DFT results

r²SCAN+U gives Cu2O7V2 in C2/c, No. 15 a largest spin magnetic moment in an atom-centered sphere of 0.64 μ_B and a total energy of the lowest non-AM ordering minus that of the lowest AM ordering of -3.0 meV per magnetic atom. Experiment gives Cu2O7V2 (Fdd2) an ordered moment of 0.84 μB (for Cu, 5 K, neutron powder diffraction).